| Crystal | Space group | Case | Functional | Remark | Result | experiment |
|---|---|---|---|---|---|---|
| Y3MnAl3SiGe | P-6 | - | r2SCAN | - | density of states within about 0.4 eV of the Fermi energy 0.449 states/eV per atom; spin polarisation in the vicinity of the Fermi level -19.55 %; maximum local spin moment 3.092 μ_B | - |
| YScCuS2Te2O14 | P1 | - | PBEsol | - | formation energy from the elements -1.88 eV per atom | - |
| Si7C4Ge3 | R3 | neutral Si vacancy (next to 1 C), 42-atom cell, from the pure elements | SevenNet-l3i5+D3(BJ) (machine-learned potential) | - | E_form 0.68 eV | - |
| BaRh2Sb | R-3m | (10-10) surface plane, 3.9 Å film | r2SCAN+rVV10 | doubtful: the average over energy may be far from the value at the Fermi level itself, and can even change the other way | density of states within about 0.2 eV of the Fermi energy 0.444 states/eV per atom | - |
| Ru4Cu3Al7 | P4/mmm | - | OFR2 | - | density of states within about 0.4 eV of the Fermi energy 0.350 states/eV per atom | - |
| UBi2O6 | P-3m1 | (11-20) surface plane, 7.7 Å film | HISS | - | calculated bandgap 3.66 eV | - |
| beta-Sn | - | - | MGGAC | - | density of states within about 0.4 eV of the Fermi energy 0.458 states/eV per atom | - |
| alpha-Cs3Sb2Cl9 | P-3m1 | Cd substituting for Sb, 25% Cd | DD-r2SCANH | doubtful | calculated maximum gap around the Fermi energy 3.019 eV; total spin magnetic moment of the cell 1 μ_B | undoped Cs3Sb2Cl9 (P-3m1): optical gap = 2.86 eV (295 K, UV-vis absorption) |
| ZrPtSe2Te2 | P3m1 | neutral Te-site vacancy (VTe) (site 4 of 4), 36-atom cell, from the pure elements | r2SCAN+rVV10 | - | E_form 1.79 eV | - |
| CuO2Br | R-3m | - | r2SCAN | - | net magnetization 0.29 Bohr magnetons per atom | - |
| W2RuPt | I4/mmm | neutral Pt-on-W antisite, 32-atom cell | HSE06 | - | density of states within about 0.4 eV of the Fermi energy 0.358 states/eV per atom | - |
| SnZnS2 | - | In incorporated on the Zn sublattice (InZn) in a sheet, 1 in 8 | AM05 | - | substitution energy E_sub 0.82 eV | - |
| TaW7As8 | Cm | - | PBEsol | - | calculated bandgap 0.00 eV | - |
| Ag4ZnIn2 | C2/m | (100) surface, 11.9 Å film | HSE06 | doubtful | density of states within about 0.2 eV of the Fermi energy 0.357 states/eV per atom | - |
| MgV2O6 | C2/c | - | r2SCAN | - | unit-cell edge length a 10.01 Å; cell length b 8.971 Å; c 5.790 Å; ρ_calc 3.039 g/cm³; mean distance to the closest neighbouring atom 1.722 Å; conventional-cell β 110.9 degrees | - |
| L12 Mg3In | - | - | MS2 | - | calculated bandgap 0.00 eV | band gap = 0 eV (AuCu3 type, a metal, no gap) |
| ZrPd5Zn4 | P4/mmm | - | r2SCAN | - | unit-cell edge length a 3.028 Å; c 16.09 Å; ρ_calc 9.962 g/cm³; mean distance to the closest neighbouring atom 2.651 Å; minimum distance between any two atoms 2.618 Å | - |
| Cs2Sr2AsBi | P4mm | neutral As-site vacancy (VAs), 24-atom cell | PBEsol | - | total spin magnetic moment of the cell 1 μ_B; maximum local spin moment 0.039 μ_B | - |
| CaRu2O6 | P-31m | (11-20) surface plane, 5.2 Å film | r2SCAN | - | CBM depth below vacuum 4.49 eV | - |
| HfZrN2 | P-6m2 | (11-20) surface, 4.7 Å film | r2SCAN | - | mean distance to the closest neighbouring atom 2.105 Å; slab thickness d between the centres of the outermost atoms 3.055 Å; minimum distance between any two atoms 2.042 Å | - |
| LaPtAs | I4_1md | (110) surface plane, 5.9 Å film | r2SCAN | - | surface formation energy 0.95 J/m2 | - |
| HfSnS4 | P3m1 | Nb incorporated on the Hf sublattice (NbHf) (site 1 of 2), 1 in 6 | rVV10 | doubtful: the moment doesn't fit the electron count, so bands are partly filled on this k-mesh | total spin magnetic moment of the cell 0.612 μ_B; maximum local spin moment 0.355 μ_B | - |
| Hf2Pd | Fd-3m | neutral N interstitial, 24-atom cell | LDA | - | density of states within about 0.4 eV of the Fermi energy 1.021 states/eV per atom | - |
| RhPCl2 | P3m1 | - | PET-OMat-S+D3(BJ) (machine-learned potential) | - | frequency of the lowest Γ-point optical mode (negative values denote imaginary frequencies) 106.5 cm^-1 | - |